yttrium palladium germanide Y2PdGe (Amm2) by DFT (PBEsol) => frequency of the lowest Γ-point optical mode (negative values denote imaginary frequencies) 92.42 1/cm
Au2 Ge1 Te4 Zn1 (I-4) by HSE06 hybrid DFT => formation enthalpy -0.21 eV/atom
AgAu (P4/nmm), on the lattice of AgIn by HSE06 hybrid DFT (remark: doubtful) => avg. Fermi velocity vF 11.53 10⁵ m/s
alpha-Ga2O3 (R-3c) by r2SCAN meta-GGA => cell volume per atom 9.7 Å3/atom [measured: Ga2O3 (C2/m): volume = 10.44 Å³/atom (273 K, diffraction)]
WRuIr2 (P4/mmm) by DFT (PBEsol) => second-order elastic constant C13 250.5 GPa, second-order elastic constant C33 616.2 GPa, second-order elastic constant C44 288.2 GPa, isotropically averaged Drude plasma energy 5.763 eV, in-plane Drude plasma frequency 5.571 eV, Drude plasma energy ħω_p along the c axis 6.131 eV
Ca3Li2Zn2P4 (P-3m1) by DFT-LDA => electron effective mass m* 0.16 m_0
rock salt ScP by r2SCAN meta-GGA => formation enthalpy -1.71 eV/atom [measured: formation enthalpy = -343 kJ/mol (298 K, Knudsen effusion at 1767-2209 K)]
Ba1 Cd1 O1 Se1 (P63mc), -0.75% biaxial strain in the (0001) plane by r2SCAN meta-GGA => frequency of the lowest Γ-point optical mode (negative values denote imaginary frequencies) 42.02 1/cm, direction-averaged optical dielectric constant 4.925, direction-averaged n(0) 2.219, birefringence (ne − no) -0.211
vanadium gallium fluoride VGaF3 (Pm-3m) by AM05 => magnetization M 0.00 Bohr magnetons per atom
zinc-blende CdS (F-43m), -1% uniaxial strain along [001] by r2SCAN meta-GGA => volumetric mass density 4.732 g/cc, average nearest-neighbor distance 2.544 Å, shortest Cd nearest-neighbour distance 2.544 Å, longest Cd bond length in the first coordination shell 2.544 Å, mean lateral strain ε_lat 0.427 % [measured: unstrained CdS (cubic, F-43m): density = 4.82 g/cm³]
ZrMoP (P-62m) by AM05 => near-Fermi-level density of states (DOS, window half-width ≈ 0.2 eV) 0.424 states/eV per atom
strontium lanthanum oxide Sr3La2O6 (I4/mmm) by SevenNet-0 (machine-learned potential) (remark: without LO-TO splitting) => highest optical phonon frequency at Γ 522 1/cm